{"formula": "ordered Sr₂Sb₀.₅As₀.₅", "sg": "P4/mmm", "xc": "DFT-PBEsol", "density of states within about 0.2 eV of the Fermi energy [states/eV per atom]": 0.520, "shear modulus (VRH average) [GPa]": 17.10, "Young's modulus (Voigt–Reuss–Hill average) [GPa]": 43.70, "single-crystal elastic constant C11 [GPa]": 54.23, "single-crystal elastic constant C12 [GPa]": 29.82, "single-crystal elastic constant C13 [GPa]": 14.31}
{"formula": "In₃Co₄Ge", "sg": "Pmmm", "xc": "PBEsol+SOC", "density of states within about 0.4 eV of the Fermi energy [states/eV per atom]": 0.713, "maximum spin magnetic moment on a single atom [Bohr magnetons]": 0.758, "maximum on-site orbital magnetic moment (absolute value) [Bohr magnetons]": 0.058}
{"formula": "InBiSrBaS₅", "sg": "Cmc2₁", "xc": "DFT-PBEsol", "calculated energy band gap [eV]": 1.44}
{"formula": "Ba4ZnCuO6", "sg": "C2/m", "xc": "DFT (r2SCAN)", "lattice parameter along the a axis [Å]": 5.645, "cell parameter along the b axis [Å]": 13.16, "unit-cell edge length c [Å]": 5.644, "volumetric mass density [g/cm^3]": 6.173, "⟨dNN⟩ [Å]": 2.188, "cell angle beta (conventional cell) [degrees]": 96.78}
{"formula": "MnPd2PtO6", "sg": "Cmmm", "xc": "MACE-MPA-0 (machine-learned potential)", "min. optical phonon freq. at Γ (imag. as negative) [1/cm]": 111.1}
{"formula": "GaNbO4", "sg": "P2/c", "xc": "SevenNet-l3i5 (machine-learned potential)", "K0 [GPa]": 185}
{"formula": "BiSrS₂Cl", "sg": "C2/m", "xc": "WC", "heat of formation [eV atom⁻¹]": -1.45}
{"formula": "bismuthinite (Bi₂S₃)", "case": "(100) plane strained biaxially by -0.75%", "xc": "r2SCAN+D3(BJ)", "energy difference ΔE with respect to the unstrained lattice [meV atom⁻¹]": 0.814, "avg. in-plane stress (+ = tension) [GPa]": -0.693}
{"formula": "GaB₄As₄Sb", "sg": "I4̄", "xc": "r2SCAN+rVV10+SOC", "atomic volume [Å³ per atom]": 16.0}
{"formula": "ordered Ge₀.₅Si₃.₅C", "sg": "R3m", "case": "(0001) plane strained biaxially by -2%", "xc": "hybrid DFT (HSE06)", "density of states within about 0.2 eV of the Fermi energy [states/eV per atom]": 0.071, "energy difference ΔE with respect to the unstrained lattice [meV atom⁻¹]": 9.723, "avg. in-plane stress (+ = tension) [GPa]": -4.879}
{"formula": "Ga₂SSe₂", "sg": "Cm", "xc": "DFT (r2SCAN)", "atomic volume [Å³ per atom]": 24.1}
{"formula": "RbNaTeI6", "sg": "P312", "xc": "PBEsol+D4", "atomic volume [Å³ per atom]": 43.6}
{"formula": "GaAuSe₂", "sg": "I4̄2m", "xc": "rVV10", "calculated energy band gap [eV]": 0.94}
{"formula": "Mo₆NbV", "sg": "Amm2", "xc": "SOGGA", "atomic volume [Å³ per atom]": 15.2}
{"formula": "ordered W₀.₂₅Mo₀.₇₅N", "sg": "Pmm2", "xc": "MACE-MPA-0 (machine-learned potential)", "heat of formation [eV atom⁻¹]": -0.36}
{"formula": "In₅LiCa", "sg": "P4/mmm", "xc": "PET-MAD-S 1.6 (machine-learned potential)", "atomic volume [Å³ per atom]": 24.5}
{"formula": "Al₃InB₂Sb₆", "sg": "P3m1", "xc": "DFT (r2SCAN)", "remark": "without LO-TO splitting", "highest phonon wavenumber at q = 0 (without LO–TO splitting) [1/cm]": 543}
{"formula": "AlIrRuHf", "sg": "F4̄3m", "case": "+2% [111] uniaxial strain", "xc": "vdW-DF2", "remark": "without LO-TO splitting", "highest phonon wavenumber at q = 0 (without LO–TO splitting) [1/cm]": 245}
{"formula": "ordered W₀.₂₅Mo₀.₇₅S₂", "sg": "P6̄m2", "case": "[11̄00], [0001] shear strain component = +2.25%", "xc": "HISS", "calculated smallest valence-to-conduction band gap at the same k-point [eV]": 1.931}
{"formula": "BiY₂O₂", "sg": "I4/mmm", "xc": "DFT-PBEsol", "density of states within about 0.2 eV of the Fermi energy [states/eV per atom]": 0.118}
{"formula": "GaSiCN", "sg": "P3m1", "xc": "DFT (r2SCAN)", "remark": "without LO-TO splitting", "highest phonon wavenumber at q = 0 (without LO–TO splitting) [1/cm]": 797}
{"formula": "KNaSe", "sg": "F4̄3m", "xc": "DFT-PBEsol", "heat of formation [eV atom⁻¹]": -1.02}
{"formula": "Li5AlO4", "sg": "P2/m", "xc": "hybrid DFT (HSE06)", "calculated energy band gap [eV]": 7.01}
{"formula": "Ca₂NH", "sg": "R3̄m", "xc": "DFT (LDA)", "atomic volume [Å³ per atom]": 14.9, "experiment": "Ca2NH (Fd-3m): volume 16.28 Å³/atom (293 K, diffraction)"}